DFT results

Within LDA, BeMg₃STe₃ (space group R3m) is found to have a softest optical mode frequency at q = 0 (negative if unstable) of 57.16 1/cm.
In2GaAl2N5 (space group I-4m2) was studied in SevenNet-l3i5 (machine-learned potential), where its B0 equals 156 GPa.
AuSn (space group P6̄m2) was studied in HSE12s, where its theoretical energy band gap equals 0.00 eV. In experiments on AuSn (B8_1, P63/mmc), the band gap is 0 eV (a metal, no gap).
Within r2SCAN, Bi₂S₃ (space group R3̄c) (uniaxial strain ∥ [0001]: +0.8%) (remark: without LO-TO splitting) is found to have a top zone-centre optical mode of 288 1/cm.
TaW3Si8 (space group Pmmm) was studied in PBEsol, where its intrinsic resistivity at 300 K equals 20.8 μΩ-cm.
Within MS1, NiPtGe (space group F4̄3m) (at the lattice parameters of PdPtGe) is found to have a magnetization M of 0.15 μB/atom.
Within SevenNet-l3i5 (machine-learned potential), Ti₃NbMoAl₃ (space group P4mm) (remark: doubtful: it relaxed to a cell whose proportions differ from the given one's by over 8%) is found to have a B0 of 134 GPa.
P₂Te₅ (space group Fdd2) was studied in PBEsol (remark: doubtful), where its average high-frequency dielectric constant equals 14.39 and its long-wavelength index of refraction (isotropic average) equals 3.793.
Within PBEsol, Ga₂AlP₃ (space group I4̄m2) (biaxially strained by +1.5% in the (001) plane, cell otherwise fixed) is found to have a ΔE vs. the undeformed cell of 5.071 meV atom⁻¹ and an average of the two in-plane principal stresses (tension taken as positive) of 2.739 GPa.
Na2BaS2 (space group I4/mmm) was studied in r2SCAN0, where its theoretical minimum direct band gap equals 4.309 eV.
Within PBEsol0, NaRbK2OI2 (space group I4mm) is found to have a theoretical energy band gap of 3.13 eV.
InPS₂Se₂ (space group C2) was studied in r2SCAN, where its theoretical minimum direct band gap equals 2.466 eV.
Within SOGGA11, Sc₃Rh₂Pt (space group P4/mmm) is found to have a formation energy from the elements of -1.07 eV atom⁻¹.
Within HSE06, LaCu₂Sn₃ (space group P6/mmm) is found to have a theoretical energy band gap of 0.00 eV.
As₂TeSeCl₂ (space group P1̄) was studied in TASK, where its me* equals 0.63 m_0.
SrRuFeB₂ (space group I4̄m2) was studied in SevenNet-l3i5 (machine-learned potential), where its B0 equals 86 GPa.
Ta₂CoRu₅ (space group I4/mmm) (P = 3 GPa) was studied in OFR2, where its electronic density of states near the Fermi level (within about 0.2 eV) equals 1.075 states/eV per atom.
InGeSbTe3 (space group P3m1) was studied in vdW-DF3-opt1, where its formation energy from the elements equals -0.15 eV atom⁻¹.
Hf2Au3Rh (space group P4mm) was studied in MACE-MPA-0 (machine-learned potential), where its softest optical mode frequency at q = 0 (negative if unstable) equals 65.85 1/cm.
Within LDA, Fe₄CoNiB₄ (space group C2/m) (remark: doubtful: it includes the strain energy of another functional's geometry) is found to have a formation energy from the elements of -0.26 eV atom⁻¹.
Ag₂CuSbTe₄ (space group I4̄2m) (uniaxial strain ∥ [100]: +1%) was studied in HSE06, where its ΔE vs. the undeformed cell equals 0.253 meV atom⁻¹ and its uniaxial stress σ (positive in tension) equals 0.265 GPa.
Within mTASK, Ca4AsSeSCl (space group I-4m2) (remark: doubtful) is found to have a me* of 0.45 m_0.
AgRbK2OI2 (space group I4mm) was studied in r2SCAN, where its softest optical mode frequency at q = 0 (negative if unstable) equals 19.72 1/cm, its average high-frequency dielectric constant equals 3.127, its long-wavelength index of refraction (isotropic average) equals 1.768 and its optical anisotropy Δn (ne − no) equals 0.100.
paratellurite (TeO₂) was studied in PBEsol (remark: without LO-TO splitting), where its top zone-centre optical mode equals 723 1/cm. In experiments on TeO2 (P41212), the highest zone-centre phonon is 784 cm⁻¹ (alpha-TeO2 tetragonal, single crystal, polarized Raman).